| formula | space group | case | theory | remark | result | experiment |
|---|---|---|---|---|---|---|
| RhCeAs | #62 | - | r2SCAN meta-GGA | - | incompressibility 105 GPa | bulk modulus = 70 GPa (250 K, synchrotron powder XRD in a diamond anvil cell to 2.5 GPa) |
| Bi3CsSe5 | #62 | - | BEEF-vdW | - | computed minimum vertical gap between the valence and conduction bands 1.15 eV | - |
| AgTlTe2 | #119 | - | HSE06 hybrid DFT | - | heat of formation 0.0 eV/atom | formation enthalpy = -71.51 kJ/mol, or -0.1853 eV/atom (298 K, EMF) |
| cubic TiBr4 | - | - | DFT (PBE) | - | average volume per atom 49 Å3/atom | volume = 35.67 Å³/atom (diffraction) |
| ErSi | #63 | - | PBE+D3 | - | average volume per atom 20 Å3/atom | volume = 20.49 Å³/atom (diffraction) |
| chiolite (Al3Na5F14) | - | - | SCAN | - | lattice constant a 6.917 Å; c lattice constant 10.293 Å | a = 7, c = 10.39 Å (chiolite, powder, 298 K, X-ray diffraction) |
| C15 V2Ta | #227 | - | vdW-DF3-opt2 | - | incompressibility 206 GPa | bulk modulus = 200 GPa (C15, at low temperatures) |
| brannerite-type V2MgO6 | - | - | r2SCAN+D4 | - | average volume per atom 11 Å3/atom | volume = 11.28 Å³/atom (diffraction) |
| MnP-type PtGe | #62 | - | BEEF-vdW | - | heat of formation -0.4 eV/atom | formation enthalpy = -91 kJ/mol (by direct synthesis calorimetry) |
| GdPt2 | Fd-3m | - | r2SCAN+D4 | - | total magnetic moment per atom 2.4 μB per atom | net moment = 2.33 μB/atom (roughly, by magnetic measurements) |
| Cd3Cs2Te4 | #72 | - | HSE06 hybrid DFT | - | computed minimum vertical gap between the valence and conduction bands 2.42 eV | band gap = 2.45 eV (single crystal, direct, undoped) |
| zinc-blende BSb | - | at the r²SCAN equilibrium geometry | r2SCAN with independent particles and HSE06's gap, where absorption reaches 1 per μm | by direct transitions alone, 2.26 eV above the indirect gap | computed optical band gap energy 3.50 eV | - |
| GaZr2 | #140 | - | PBE+D3 | - | average volume per atom 20 Å3/atom | volume = 20.39 Å³/atom (diffraction) |
| orthorhombic GeS | #62 | using the r2SCAN-rVV10 relaxed structure | r2SCAN+rVV10 with independent particles and r2SCAN+rVV10's gap | - | electronic dielectric constant 11.3 | electronic permittivity = 14.8 (along c) |
| gray As | #166 | - | HSE06+D3 | - | average volume per atom 20 Å3/atom | volume = 21.30 Å³/atom (4 K, diffraction) |
| RbCu2VS4 | Ama2 | - | PBE0 | - | computed bandgap 2.9 eV | band gap = 1.45 eV (optical measurement) |
| scheelite-type WCaO4 | - | - | HSE06+D3 | without LO-TO splitting | maximum zone-center phonon frequency (no LO-TO splitting) 957 cm-1 | highest zone-centre phonon = 912 cm⁻¹ (scheelite, quoted from earlier observation) |
| Cs2SO4 | #62 | - | B3LYP | - | heat of formation -1.9 eV/atom | formation enthalpy = -1443 kJ/mol (orthorhombic) |
| delta-CsPbI3 | Pnma | - | HSE06 hybrid DFT | - | computed minimum vertical gap between the valence and conduction bands 3.28 eV | - |
| rock-salt EuO | - | - | DFT (PBE) | - | incompressibility 96 GPa | bulk modulus = 118 GPa (high-pressure compression) |
| PtCe | #63 | - | r2SCAN+rVV10 | - | heat of formation -1.1 eV/atom | formation enthalpy = -207.6 kJ/mol (298 K, high temperature calorimetry) |
| A15 GaMo3 | #223 | - | PBE0 | - | average volume per atom 15 Å3/atom | volume = 15.06 Å³/atom (30 K, diffraction) |
| Li2Mo2O5(SeO3)2 | Pmn21 | - | MS2 | - | computed minimum vertical gap between the valence and conduction bands 2.67 eV | - |
| rock-salt RbCl | - | - | rVV10 | - | νTO(Γ) 128 cm-1 | zone-centre TO phonon = 116 cm⁻¹ (infrared reflectivity oscillator fit) |